HSE06 run on MoZnTeO6 (P21212, orthorhombic) finished: computed least direct gap = 4.34 eV, computed band gap with spin-orbit coupling = 4.18 eV
HSE06 run on ZnCuLiSiS4 (P-421m, tetragonal) finished: computed least direct gap = 1.22 eV, density = 3.09 g/cm³
HSE06 run on NaCs2AsO3 (P213, cubic) finished: computed least direct gap = 3.78 eV
HSE06 run on Zn6As3Br2Cl (I212121) finished: computed least direct gap = 2.33 eV, computed band gap with spin-orbit coupling = 2.19 eV
HSE06 run on Nb5Sr2LiO10 (Cmc21, orthorhombic) finished: computed least direct gap = 2.38 eV
HSE06 run on Be2MnAs2 (P-3m1, trigonal) finished: computed least direct gap = 1.90 eV
HSE06 run on HfMgSe3 (P6322, hexagonal) finished: computed least direct gap = 1.90 eV
HSE06 run on Zn5MgK2O7 (Pmn21, orthorhombic) finished: computed least direct gap = 2.75 eV, density = 4.56 g/cm³, energy above competing phases = 23 meV/atom
HSE06 run on LiCuHgHfO4 (P2/m) finished: computed least direct gap = 3.25 eV, density = 7.99 g/cm³, energy above competing phases = 77 meV/atom
HSE06 run on SnMgLi2Se4 (Pc, monoclinic) finished: computed least direct gap = 2.88 eV, computed band gap with spin-orbit coupling = 2.74 eV [experiment: SnMgLi2Se4 (orthorhombic diamond-like, Pmn21): band gap = 2.62 eV (powder, 300 K, UV-vis-NIR diffuse reflectance); SnMgLi2Se4 (orthorhombic): band gap = 2.62 eV]
HSE06 run on Al3GaTe6 (P1, triclinic) finished: computed least direct gap = 1.82 eV, computed band gap with spin-orbit coupling = 1.48 eV
HSE06 run on Cs11Sb3O13 (P1) finished: computed least direct gap = 2.09 eV
HSEsol run on BeCu2GeTe4 (I-4, tetragonal) finished: computed least direct gap = 1.12 eV, density = 6.00 g/cm³, energy above competing phases = -9 meV/atom
HSE06 run on CaRb2F4 (I4/mmm, tetragonal) finished: computed least direct gap = 8.08 eV
HSE06 run on SrRb2O2 (R-3m, rhombohedral) finished: computed least direct gap = 0.89 eV, density = 3.62 g/cm³
HSE06 run on triclinic CaGe2O5 finished: computed least direct gap = 4.65 eV
HSE06 run on X2-yttrium orthosilicate finished: computed least direct gap = 6.48 eV, density = 4.41 g/cm³, energy above competing phases = -34 meV/atom [experiment: optical gap = 6.69 eV (8 K), density = 4.54 g/cm³]
r²SCAN run on molybdenum trioxide (C2/c, monoclinic) finished: computed least direct gap = 2.98 eV [experiment: MoO3 (orthorhombic alpha-MoO3, Pnma): smallest direct gap = 3.2 eV (nanostructure, diffuse reflectance spectroscopy)]
HSE06 run on Sr2ZrGeO6 (R-3) finished: computed least direct gap = 6.06 eV, computed band gap with spin-orbit coupling = 6.04 eV
HSE06 run on yttrium carbodiimide (R-3c, rhombohedral) finished: computed least direct gap = 5.34 eV, computed band gap with spin-orbit coupling = 5.25 eV, density = 2.77 g/cm³, energy above competing phases = -177 meV/atom
r²SCAN run on Mo2NbTe5I (Pmmn, orthorhombic) finished: computed least direct gap = 0.98 eV
HSE06 run on Y2CrO6 (C2/c) finished: computed least direct gap = 3.14 eV
HSE06 run on lanthanum oxide (P63mc, hexagonal) finished: computed least direct gap = 5.24 eV [experiment: La2O3 (C-form, Ia-3): optical gap = 5.6 eV (film, onset of strong absorption, UV absorption edge)]
HSE06 run on Zr6SiBr12 (R-3, rhombohedral) finished: computed least direct gap = 0.42 eV
HSE06 run on K2CuAlP2 (P-4m2) finished: computed least direct gap = 1.08 eV
HSE06 run on HfFeTe (F-43m, cubic) finished: computed least direct gap = 2.36 eV, computed band gap with spin-orbit coupling = 1.82 eV
r2SCANh run on BiNaTe2 (R-3m, rhombohedral) finished: computed least direct gap = 2.06 eV, density = 6.17 g/cm³, energy above competing phases = -57 meV/atom
HSE06 run on stannite InZn2CuSe4 finished: computed least direct gap = 1.44 eV, computed band gap with spin-orbit coupling = 1.34 eV
r²SCAN run on KTaO3 (Pm-3m) finished: computed least direct gap = 3.26 eV, computed band gap with spin-orbit coupling = 2.48 eV [experiment: smallest direct gap = 4.35 eV (single crystal, spectroscopic ellipsometry), band gap = 3.5 eV (powder, diffuse reflectance)]
HSE06 run on Al2CuLiSe4 (P2221, orthorhombic) finished: computed least direct gap = 2.93 eV, computed band gap with spin-orbit coupling = 2.89 eV
HSE06 run on TaRbTeO6 (Imma, orthorhombic) finished: computed least direct gap = 4.67 eV, density = 6.01 g/cm³, energy above competing phases = -92 meV/atom
HSE06 run on CuLaSrSe3 (Pnma, orthorhombic) finished: computed least direct gap = 2.08 eV